With rVV10, we obtain for monoclinic ZrSe3 (zirconium selenide) in P21/m, #11 (remark: without LO-TO splitting) a highest optical phonon frequency at Γ of 273 cm-1. As measured, it has a highest zone-centre phonon of 302 cm⁻¹ (monoclinic quasi-1D ZrSe3, 300 K, Raman scattering).
With DFT (PBEsol), we obtain for hexagonal KYO2 (potassium yttrium oxide) in P63/mmc, #194 (remark: without LO-TO splitting) a highest optical phonon frequency at Γ of 507 cm-1.
With Stillinger-Weber (force field), we obtain for rhombohedral CdHg3ZnS5 (cadmium mercury zinc sulfide) in R3m, #160 (remark: without LO-TO splitting) a highest optical phonon frequency at Γ of 444 cm-1.
Calculations on HfMoSe2Te2 in P3m1 with rVV10 (remark: without LO-TO splitting) yield a highest optical phonon frequency at Γ of 238 cm-1.
With DFT (PBEsol), we obtain for cubic Rh-Sn-Pb compound Rh4Sn3Pb5 in P-43m, #215 (uniaxially strained by +2.4% along [110], zero transverse strain) (remark: without LO-TO splitting) a highest optical phonon frequency at Γ of 151 cm-1.
With DFT (PBEsol), we obtain for tetragonal LaPbO2Br in I4mm, #107 (+2% biaxial (001) strain at constant perpendicular cell length) (remark: without LO-TO splitting) a highest optical phonon frequency at Γ of 405 cm-1.
Calculations on trigonal Pb5SnS5Te in P3m1, #156 (-1% (11-20) biaxial strain) with rVV10 (remark: without LO-TO splitting) yield a highest optical phonon frequency at Γ of 232 cm-1.
With optPBE-vdW, we obtain for PtSSe in C2/m (+1.2% biaxial strain in the (100) plane) (remark: without LO-TO splitting) a highest optical phonon frequency at Γ of 307 cm-1.
With DFT (PBEsol), we obtain for trigonal Ta2WSiC4 in P3m1, #156 (-1.6% (0001) biaxial strain) (remark: without LO-TO splitting) a highest optical phonon frequency at Γ of 746 cm-1.
With PET-OMAD-S (machine-learned potential), we obtain for orthorhombic RbPSSe2 in Immm, #71 (remark: without LO-TO splitting) a highest optical phonon frequency at Γ of 505 cm-1.
Calculations on SrCdO2 in P3121 (on the lattice of SrZnO2) with r2SCAN+D4 (remark: without LO-TO splitting) yield a highest optical phonon frequency at Γ of 686 cm-1.
Calculations on orthorhombic Ta-Nb-Mo compound TaNbMo6 in Amm2, #38 with DFT (PBEsol) (remark: without LO-TO splitting) yield a highest optical phonon frequency at Γ of 266 cm-1.
Calculations on LiZrIrSi in F-43m with HSE06 hybrid DFT (remark: without LO-TO splitting) yield a highest optical phonon frequency at Γ of 424 cm-1.
With r2SCAN meta-GGA, we obtain for Y2CN2O2 in P-3m1 (+4.5% shear strain between [11-20] and [1-100]) (remark: without LO-TO splitting) a highest optical phonon frequency at Γ of 2139 cm-1.
Calculations on orthorhombic V3B4 (vanadium boride) in Immm, #71 (uniaxially strained by -1% along [100]) with PET-OMat-S (machine-learned potential) (remark: without LO-TO splitting) yield a highest optical phonon frequency at Γ of 886 cm-1.
Calculations on NbWIrCu in Pmm2 with DFT (PBEsol) (remark: without LO-TO splitting) yield a highest optical phonon frequency at Γ of 240 cm-1.
With HSE06 hybrid DFT, we obtain for NbIr3 in Pm-3m (+1% uniaxial strain along [110]) (remark: without LO-TO splitting) a highest optical phonon frequency at Γ of 182 cm-1.
Calculations on orthorhombic Hg4CdSe4Te in Imm2, #44 with r2SCAN meta-GGA (remark: without LO-TO splitting) yield a highest optical phonon frequency at Γ of 171 cm-1.
Calculations on chalcopyrite ZnSnAs2 in I-42d (-0.5% biaxial strain in the (001) plane) with r2SCAN meta-GGA (remark: without LO-TO splitting) yield a highest optical phonon frequency at Γ of 239 cm-1.
With DFT (PBEsol), we obtain for β-cristobalite SiO2 in I-42d, #122 ([110], [001] shear strain component = +3.6%) (remark: without LO-TO splitting) a highest optical phonon frequency at Γ of 1111 cm-1. When unstrained SiO2 (P42/mnm) is measured, the highest zone-centre phonon is 966.2 cm⁻¹ (Raman).
Calculations on orthorhombic PdSe2F in C2221, #20 (uniaxially strained by +3% along [100], zero transverse strain) with MACE-MPA-0 (machine-learned potential) (remark: without LO-TO splitting) yield a highest optical phonon frequency at Γ of 290 cm-1.
Calculations on hexagonal TiGaB (titanium gallium boride) in P-6m2, #187 with HSE06 hybrid DFT (remark: without LO-TO splitting) yield a highest optical phonon frequency at Γ of 646 cm-1.
With HISS, we obtain for hexagonal ZrRu3Si2 (zirconium ruthenium silicide) in P6/mmm, #191 (remark: without LO-TO splitting) a highest optical phonon frequency at Γ of 501 cm-1.
With r2SCAN meta-GGA, we obtain for tetragonal CaSiAs2 in I-42d, #122 (remark: without LO-TO splitting) a highest optical phonon frequency at Γ of 414 cm-1.
With DFT (PBEsol), we obtain for VSiC2 in Pmn21 (remark: without LO-TO splitting) a highest optical phonon frequency at Γ of 760 cm-1.
With r2SCAN meta-GGA, we obtain for Ti2Pt2Ni2InAl in P-4m2 (remark: without LO-TO splitting) a highest optical phonon frequency at Γ of 326 cm-1.
Calculations on rhombohedral Pb2Sn2S3Se in R-3m, #166 (uniaxially strained by -3% along [0001]) with DFT (PBEsol) (remark: without LO-TO splitting) yield a highest optical phonon frequency at Γ of 231 cm-1.
Calculations on hexagonal AuCuGa2O4 (gold copper gallium oxide) in P-6m2, #187 with MACE-MPA-0 (machine-learned potential) (remark: without LO-TO splitting) yield a highest optical phonon frequency at Γ of 638 cm-1.
Calculations on tetragonal TiAlC2 (titanium aluminum carbide) in P4/mmm, #123 with r2SCAN meta-GGA (remark: without LO-TO splitting) yield a highest optical phonon frequency at Γ of 609 cm-1.
Calculations on monoclinic Ag2Ga2S3Te in C2, #5 (+3% biaxial (001) strain at constant perpendicular cell length) with r2SCAN meta-GGA (remark: without LO-TO splitting) yield a highest optical phonon frequency at Γ of 311 cm-1.
Calculations on hexagonal Zr-Pt-Ga compound ZrPtGa in P63/mmc, #194 with BEEF-vdW (remark: without LO-TO splitting) yield a highest optical phonon frequency at Γ of 250 cm-1.
With MACE-MPA-0 (machine-learned potential), we obtain for rhombohedral Y-Pt-Cu compound Y2Pt3Cu in R-3m, #166 (remark: without LO-TO splitting) a highest optical phonon frequency at Γ of 243 cm-1.